DFT results

Q: What does PET-MAD-S 1.6 (machine-learned potential) give for neutral Fr on the Rb site in FrRbSb3 [#69] (30-site supercell, all Δμ = 0 relative to the elemental phases)?
A: The E_form is 0.21 eV.

Q: What does r2SCAN+D3(BJ) give for P substituting for S (site 2 of 2) in HfSn4S2Se8 [#156] (25% P-doped) (remark: doubtful: the cells may differ in a second way, such as a distortion that only some of them made, so their differences needn't come from the stated change)?
A: The a-axis length is 3.805 angstrom, the lattice constant c is 30.18 angstrom, the average bond length at the dopant site (3 nearest neighbors) is 2.499 angstrom and the relative change in mean atomic volume is -0.628 %.

Q: What does HSE06 hybrid DFT give for a (10-10) thin film of Ca3MnGa3Ge2 (around 12 Å in thickness, indices relative to the ordered structure's axes, outermost Ca exchanged for Mg)?
A: The density of states within about 0.2 eV of the Fermi energy is 0.293 states/eV per atom, the near-E_F spin polarization is -16.23 % and the maximum spin magnetic moment on a single atom is 4.069 μ_B.

Q: What does HSE06 hybrid DFT give for Nb5Ge3 [#193]?
A: The density of states within about 0.4 eV of the Fermi energy is 0.512 states/eV per atom.

Task: estimate the r2SCAN+SOC result for W substituting for Nb in Ti3Ta4NbC4 [#156] (1 out of 4).
Answer: density of states within about 0.4 eV of the Fermi energy 0.561 states/eV per atom

Task: estimate the MACE-MPA-0+D3(BJ) (machine-learned potential) result for BaInTaO5 [#15].
Answer: lowest optical-branch frequency at the BZ center (negative for an imaginary mode) 43.07 cm⁻¹

Task: estimate the HSE06 hybrid DFT result for Br substituting for Cl (site 5 of 5) in Li4CuCl5 [#160] (6.67% Br-doped).
Answer: theoretical width of the largest electronic gap close to E_F 3.671 eV and theoretical E_gap (HOMO-LUMO) 3.671 eV

Q: What does PBEsol+SOC give for a neutral N interstitial in BaBe2N2 [I4/mcm] (30-atom cell)?
A: The net magnetic moment of the simulation cell (spin only) is 0.999 μ_B, the maximum spin magnetic moment on a single atom is 0.269 μ_B and the largest orbital moment magnitude on any atom is 0.000 μ_B.

Q: What does DFT (PBEsol) give for a neutral In vacancy in InAl5N6 [P3m1] (48-atom cell) (remark: doubtful: the moment doesn't fit the electron count, so bands are partly filled on this k-mesh)?
A: The net magnetic moment of the simulation cell (spin only) is 1.998 μ_B and the maximum spin magnetic moment on a single atom is 0.358 μ_B.

Task: estimate the r2SCAN meta-GGA result for Sn substituting for Nb in Ba4Nb2O9 [#176] (1 out of 4).
Answer: ΔE_sub 6.92 eV

Task: estimate the GW (G₀W₀@r2SCAN) result for a neutral Sb vacancy defect in Mg2ScSbO6 [#146] (supercell of 40 atoms).
Answer: theoretical width of the largest electronic gap close to E_F 2.968 eV and theoretical E_gap (HOMO-LUMO) 1.167 eV

Task: estimate the DFT (PBEsol) result for Mg2Pd4In3 [#164].
Answer: V/N 17.2 A^3/atom

Task: estimate the HSE06 hybrid DFT result for S substituting for Se in a sheet of Si2Se (1 in 16).
Answer: ΔE_sub -0.20 eV

Task: estimate the HSE06 hybrid DFT result for YLu7C3N [Cm].
Answer: theoretical bandgap energy 0.00 eV

Q: What does r2SCAN meta-GGA give for Sc substituting for Cu in Cu2ZnSnSe4 [#121] (1 out of 10)?
A: The ΔE_sub is -1.68 eV.

Q: What does mBEEF give for N substituting for O (site 1 of 3) in SrAl2O4 [#40] (12.5% N-doped)?
A: The net magnetic moment of the simulation cell (spin only) is 1 μ_B and the maximum spin magnetic moment on a single atom is 0.559 μ_B.

Task: estimate the DFT (PBEsol) result for PtNi6Zn2 (100) [#12] (film thickness 15.1 Å).
Answer: WF 4.51 eV

Task: estimate the HSE06 hybrid DFT result for BaZnO2 [#152].
Answer: V/N 16.8 A^3/atom
When it is measured, the volume is 16.84 Å³/atom (diffraction).

Task: estimate the HISS+SOC result for MgBeZnTe3 (11-20) [#156] (film thickness 10.6 Å).
Answer: theoretical bandgap energy 2.77 eV

Task: estimate the PBEsol+DMFT result for V3W3N4 [P4mm].
Answer: largest local d moment surviving at long times in the paramagnet 0.195 μ_B and largest instantaneous d-electron local moment 1.748 μ_B

Task: estimate the HISS result for ScIn3GaN5 (100) [#44] (film thickness 6.9 Å) (remark: doubtful: the cells may differ in a second way, such as a distortion that only some of them made, so their differences needn't come from the stated change).
Answer: electron affinity 3.99 eV

Task: estimate the r2SCAN meta-GGA result for Hf2SiGeO8 [#119].
Answer: hole effective mass (harmonic mean over directions) 2.619 m0, arithmetic mean of the Voigt and Reuss shear moduli 106.6 GPa, Young's modulus E in the Hill approximation 277.6 GPa, stiffness matrix element C11 427.5 GPa, stiffness matrix element C12 84.08 GPa and stiffness matrix element C13 154.1 GPa

Task: estimate the MACE-MPA-0 (machine-learned potential) result for C substituting for Zn in stannite Cu2ZnGeS4 (1 out of 5).
Answer: ΔE_sub 5.53 eV

Q: What does r2SCAN meta-GGA give for N substituting for Se (site 3 of 4) in 6R-TaSe2 (1 out of 16) (remark: doubtful: it includes the strain energy of another functional's geometry)?
A: The ΔE_sub is 0.74 eV.

Q: What does DFT (PBEsol) give for Ti5MoRu4 [#123]?
A: The lowest optical-branch frequency at the BZ center (negative for an imaginary mode) is 64.69 cm⁻¹.

Task: estimate the SevenNet-l3i5 (machine-learned potential) result for CoNiCu6 [P3m1].
Answer: V/N 11.6 A^3/atom

Task: estimate the r2SCAN+SOC result for Pb substituting for Ga (next to 8 Ga and 4 Nb) in TiNbGa6 [P4/mmm] (1 in 24).
Answer: density of states within about 0.4 eV of the Fermi energy 0.248 states/eV per atom

Q: What does PET-OMat-S (machine-learned potential) give for Au substituting for Rh (14-fold site) in Sc3RhPt3 [#148] (1 out of 4)?
A: The ΔE_sub is -0.16 eV.

Task: estimate the HSE06 hybrid DFT result for a (311) film of Li2O (about 14 Å thick, with Cu for the outermost Li).
Answer: theoretical bandgap energy 3.04 eV

Q: What does HSEsol give for Sc3GaO (10-10) [#194] (film thickness 10.5 Å)?
A: The WF is 3.99 eV.

Task: estimate the HSE06 hybrid DFT result for the (001) surface of Ru4Ir4Ni [I4/mmm] (5.6 Å film).
Answer: density of states within about 0.2 eV of the Fermi energy 0.785 states/eV per atom

Q: What does HSE06 hybrid DFT give for Sc substituting for Y in Y3Ni2AuIn3 [#157] (1 out of 9)?
A: The density of states within about 0.4 eV of the Fermi energy is 0.437 states/eV per atom.